With DFT-LDA, we obtain for Sc3AuGa2 (space group P4/mmm) a calculated band-gap energy of 0.0 eV.
Calculations on BeHSbSr (space group P3m1) with SOGGA11 yield a lowest zone-center optical phonon frequency (negative if imaginary) of 112.1 cm-1, a mean clamped-ion dielectric constant of 8.797, a long-wavelength index of refraction (isotropic average) of 2.966 and a signed birefringence (n_ε − n_ω) of -0.364.
Calculations on Fe2NiTi3 (space group P4/mmm) with HISS yield a DOS within ~0.4 eV of E_F of 0.501 states/eV per atom.
With PET-OMAD-S (machine-learned potential), we obtain for antiperovskite AlCSc3 (space group Pm-3m) a bulk modulus B_0 of 97 GPa.
When H2 (solid, P63/mmc) is measured, the optical gap is 10.9 eV (electronic excitation threshold at zero pressure). With QSGW, we obtain for H (hydrogen) (space group Pa-3) (remark: doubtful: the pseudopotential, basis or grid may have caused an error) a calculated band-gap energy of 16.2 eV.
With PET-OMat-S (machine-learned potential), we obtain for AgCa2In4Pt (space group Amm2) a transverse acoustic velocity v_T in polycrystalline form of 1.790 km s⁻¹ and an elastic-constant Debye temperature T_D of 206.6 K.
With optB88-vdW, we obtain for SnSe (space group I4/mmm) (at 2 GPa) a lowest zone-center optical phonon frequency (negative if imaginary) of 38.24 cm-1.
With DFT (PBEsol), we obtain for GeSi5C2 (space group Pmm2) (+2.4% uniaxial strain along [100]) a volume per atom of 15 Å^3/atom.
With DFT (PBEsol), we obtain for ZrNi6Al (space group P4/mmm) (at 8 GPa) a volume per atom of 11 Å^3/atom.
Calculations on AlBaMgPt2 (space group I-4m2) with SCAN yield a volume per atom of 22 Å^3/atom.
With HSE06 hybrid DFT, we obtain for GeHg2Sb4Sn (space group I-4) a ΔE_f of 0.0 eV/atom.
In the lab, unstrained Ba2SnO4 (I4/mmm) shows a volume of 16.17 Å³/atom (diffraction). Calculations on Ruddlesden-Popper Ba2SnO4 (space group I4/mmm) (-0.8% biaxial strain in the (001) plane) with DFT (PBEsol) yield a volume per atom of 16 Å^3/atom.
With SOGGA, we obtain for CsNa2Bi (space group Fm-3m) (remark: doubtful: the gap is so narrow that the bands may be crossed or inverted) a calculated band-gap energy of 0.1 eV.
Calculations on AlN4Sc2Y (space group Cmmm) (+2.4% biaxial strain in the (010) plane) with rSCAN yield a ΔE vs. the undeformed cell of 12.85 meV atom⁻¹ and a mean biaxial stress (tension positive) of 7.175 GPa.
With r2SCAN meta-GGA, we obtain for Ga3BP4 (space group R3m) (at 10 GPa) a volume per atom of 17 Å^3/atom.
Calculations on CaLuOP (space group R-3m) with r2SCAN meta-GGA yield a density ρ of 5.494 g/cc, a nearest-neighbor distance averaged over all atoms of 2.360 Å, a length of lattice vector a of 4.189 Å, a c lattice constant of 31.27 Å and a mean bond length between the Ca site and its 7 nearest neighbours of 3.020 Å.
With MGGAC, we obtain for CaMoAsO6 (space group P312) (on the lattice of BaMoAsO6) a DOS within ~0.2 eV of E_F of 0.321 states/eV per atom.
With rev-vdW-DF2, we obtain for Br7Ca2ISr2 (space group Cm) a calculated E_g^dir of 3.840 eV.
Calculations on BrCsI2K2 (space group Immm) with r2SCAN meta-GGA yield a lowest zone-center optical phonon frequency (negative if imaginary) of 38.28 cm-1, a mean clamped-ion dielectric constant of 2.638 and a long-wavelength index of refraction (isotropic average) of 1.624.
In experiments on Mg2SiO4 (forsterite, Pnma), the static permittivity is 6.22 (298 K, at 1 MHz). With r2SCAN meta-GGA, we obtain for Mg2SiO4 (magnesium orthosilicate) (space group P-3m1) a total (electronic + ionic) dielectric constant of 7.
Calculations on Hg2MgS5Zn2 (space group I-4m2) with DFT (PBEsol) yield an elastic-constant Debye temperature T_D of 239.6 K.
With r2SCAN meta-GGA, we obtain for AsBa4Mg2Sb3 (space group Cm) a ΔE_f of -1.2 eV/atom.
Calculations on BaCu2O4 (space group I4_1/a) with DFT (PBEsol) (remark: doubtful) yield a mean clamped-ion dielectric constant of 10.01, an average κ_L at 300 K of 6.360 W/(m·K), a lattice thermal conductivity perpendicular to the c axis at 300 K of 6.625 W/(m·K), a c-axis κ_lat at 300 K of 5.830 W/(m·K), a directionally averaged lattice thermal conductivity at 300 K without isotope scattering of 6.390 W/(m·K) and a long-wavelength index of refraction (isotropic average) of 3.163.
Calculations on F6GaSb (space group R-3) with DFT (PBEsol) yield a ΔE_f of -2.4 eV/atom.